Simulation summary

According to PBEsol, SrMg2InZn (I4mm) has a volume per atom of 25.3 Å3/atom.
According to MACE-MPA-0+D3(BJ) (machine-learned potential), Au2MgSiO4 (C2/m) has a volume per atom of 11.3 Å3/atom.
According to LDA, LiO (P-62m) (+3% uniaxial strain along [1-100]) has a volume per atom of 8.0 Å3/atom. Measurements on unstrained LiO (P63/mmc) find a volume of 8.47 Å³/atom (diffraction).
At the HISS level, chalcopyrite ZnSiN2 shows a volume per atom of 10.1 Å3/atom.
According to r2SCAN+D3(BJ), monoclinic GaTe (C2/m) has a volume per atom of 30.5 Å3/atom. Experimentally, it has a volume of 29.94 Å³/atom (diffraction).
According to r2SCAN+D3(BJ)-ATM, Zr2Ag3 intermetallic (I4/mmm) has a volume per atom of 19.2 Å3/atom.
At the r²SCAN level, Mg3Rh3In intermetallic (R-3m) shows a volume per atom of 17.1 Å3/atom.
At the PBEsol level, GeSiO4 (Cmmm) ((001) biaxial strain, ε = -2%) shows a volume per atom of 8.4 Å3/atom.